Computed values

SOGGA gives As3Nb4P3Ta2 (Cm, monoclinic) (remark: doubtful: it includes the strain energy of another functional's geometry) a ΔEf of -0.90 eV atom⁻¹.

PET-OMat-S+D3(BJ) (machine-learned potential) gives C8H9NSe (P-1, triclinic) ((001) biaxial strain, ε = -0.75%) an elastic strain energy of 0.074 meV/atom and an avg. in-plane stress (+ = tension) of -0.161 GPa.

r²SCAN gives 10H-zinc monosulfide a cell volume per atom of 19.6 Å3/atom. Experiment gives it a volume of 19.76 Å³/atom (10-layer polytype, diffraction).

optB88-vdW predicts that Zn2ScPN4 (I-4) has an effective mass of electrons of 0.51 mₑ.

BEEF-vdW gives MoPt3Se8 (C2/m, monoclinic) a DOS within ~0.4 eV of EF of 0.390 states/eV per atom.

HISS predicts that As10Fe4O22Pb (P-1, triclinic) ((001) biaxial strain, ε = -1%) (remark: not the ground state) has a calculated bandgap of 3.23 eV.

SevenNet-0 (machine-learned potential) predicts that double perovskite La2LiNbO6 ((001) biaxial strain, ε = +2.4%) has a cell volume per atom of 13.6 Å3/atom.

optPBE-vdW gives manganese(III) bromide (R-3, rhombohedral) (ferromagnetic (10-10) planes stacked antiferromagnetically) a largest single-site spin moment (m_max) of 3.660 μ_B and an energy referenced to the solution from a ferromagnetic initial guess of -89.00 meV per Mn atom.